First-principles data

SOGGA run on Cd₃HgSe₂Te₂ (R3m, no. 160), -1% biaxial strain in the (10-10) plane finished: computed VBM–CBM gap = 0.00 eV
HSE06 hybrid DFT run on La₃LuMg₄ (P4/mmm, no. 123), +0.75% biaxial strain in the (001) plane finished: volume per atom = 30.4 Å³/atom
r2SCAN+D3(BJ) run on GaInS₃ (Cmc2₁, no. 36), -1.2% biaxial strain in the (010) plane finished: maximum first-shell S–neighbour separation r_max = 2.656 angstrom, lattice strain Δd/d0 of the (010) planes = 1.000 %
r2SCAN meta-GGA run on BaCaCoMnO₅ (I4/mmm, no. 139), +2% uniaxial strain along [001] finished: ⟨ε⊥⟩ = -0.160 %
WC run on Fe3Co2PtNi6 (Pm) finished: electronic DOS in a window of about ±0.4 eV centered on the Fermi energy = 1.097 states/eV per atom, DOS spin polarization near EF = -40.34 %, highest spin magnetic moment among all atomic sites = 2.671 Bohr magnetons
OFR2 run on RhV₃ (Pm3̄n, no. 223) finished: volume per atom = 13.2 Å³/atom; vs experiment: volume 13.54 Å³/atom (diffraction)
HSE06 hybrid DFT run on LiLuNiSn (F-43m) (remark: doubtful: it includes the strain energy of another functional's geometry) finished: E_f = -0.65 eV/atom
HSE06+D3 run on Kr (krypton) (Fm3̄m, no. 225), at 4.5 GPa finished: volume per atom = 32.8 Å³/atom
PET-MAD-S 1.6 (machine-learned potential) run on AgPtSr₂ (R3m, no. 160) finished: lowest optical-branch frequency at the BZ center (negative for an imaginary mode) = 66.49 1/cm
HSE06 hybrid DFT run on Mo₂S₆Ti (P3̄1m, no. 162), on the lattice of Hf2TiS6 finished: magnetic moment per atom = 0.10 μB per atom
r2SCAN+D3(BJ) run on C₂H₈IN (C2/m, no. 12), at 3 GPa finished: lowest optical-branch frequency at the BZ center (negative for an imaginary mode) = 31.16 1/cm
r2SCAN meta-GGA run on B₆Nb₅ (Cmmm, no. 65), -0.5% biaxial strain in the (001) plane finished: maximum first-shell Nb–neighbour separation r_max = 2.565 angstrom, lattice strain Δd/d0 of the (001) planes = 0.331 %
HSE06 hybrid DFT run on Al₃As₄BiIn₂ (I4̄m2, no. 119) finished: calculated density = 5.104 g/cc, average nearest-neighbour interatomic distance = 2.542 angstrom, a = 4.219 angstrom, unit cell dimension c = 29.94 angstrom, average distance from the Bi site to its 4 nearest neighbors = 2.687 angstrom
PET-OMAD-S (machine-learned potential) run on HfNbSn₂TaZr (Ama2, no. 40) finished: shear modulus (VRH average) = 34.00 GPa, aggregate Young's modulus Y (VRH) = 93.68 GPa, highest Gamma-point phonon wavenumber of the calculated cell = 239.7 1/cm, energy relative to the C2 ordering = 0.542 meV atom⁻¹, νH = 0.378, speed of sound (longitudinal, polycrystalline) = 4.058 km s⁻¹
r2SCAN meta-GGA run on Ge₂Pd (Cmce, no. 64) finished: maximum first-shell Ge–neighbour separation r_max = 2.663 angstrom
r2SCAN meta-GGA run on CoK₂Pd₂S₄ (Fmmm, no. 69), spins alternating (010) planes finished: highest spin magnetic moment among all atomic sites = 1.093 Bohr magnetons
PET-OMat-S (machine-learned potential) run on Cd₄Mg₄Se₇Te (Pmm2, no. 25) finished: shear modulus (VRH average) = 15.50 GPa, aggregate Young's modulus Y (VRH) = 41.53 GPa, νH = 0.340, speed of sound (longitudinal, polycrystalline) = 3.823 km s⁻¹, polycrystalline transverse sound velocity = 1.884 km s⁻¹, Debye temperature from elastic wave velocities = 204.6 K
r2SCAN meta-GGA run on Hg₂Pb₄Se₅Te (P3̄m1, no. 164) finished: electronic DOS in a window of about ±0.4 eV centered on the Fermi energy = 0.191 states/eV per atom, elastic tensor component C11 = 70.60 GPa, elastic tensor component C12 = 49.97 GPa, elastic tensor component C13 = 41.36 GPa, elastic tensor component C33 = 76.89 GPa, elastic tensor component C44 = 8.53 GPa
r2SCAN meta-GGA run on Hf₂Ni₃Y₂ (R3̄m, no. 166) finished: calculated density = 8.403 g/cc, average nearest-neighbour interatomic distance = 2.690 angstrom, a = 4.369 angstrom, unit cell dimension c = 25.49 angstrom, mean first-shell distance ⟨R⟩ for the Ni site = 2.892 angstrom
r2SCANh run on Ca₃CdO₄ (Pmmm, no. 47) finished: computed VBM–CBM gap = 3.55 eV
r2SCAN meta-GGA run on Ge₂MoTaTi₂ (Pmc2₁, no. 26) finished: electronic DOS in a window of about ±0.4 eV centered on the Fermi energy = 0.353 states/eV per atom
DFT (PBEsol) run on WZ gallium arsenide, +3% biaxial strain in the (11-20) plane finished: volume per atom = 23.7 Å³/atom; vs experiment: unstrained GaAs (F-43m): volume 22.59 Å³/atom (diffraction)
DD-r2SCANH run on Al₃B₃N₃P₂Sb (P31m, no. 157) finished: optical absorption threshold at 10 per micron = 3.400 eV, reflectivity R(λ = 589 nm) = 23.75 %, real refractive index (589 nm) = 2.900, imaginary refractive index (589 nm) = 0.058, real refractive index (193 nm) = 2.525, imaginary refractive index (193 nm) = 1.726
HSE06 hybrid DFT run on CoHf₃Sb₂Ti₃ (P6̄2m, no. 189) finished: E_f = -0.41 eV/atom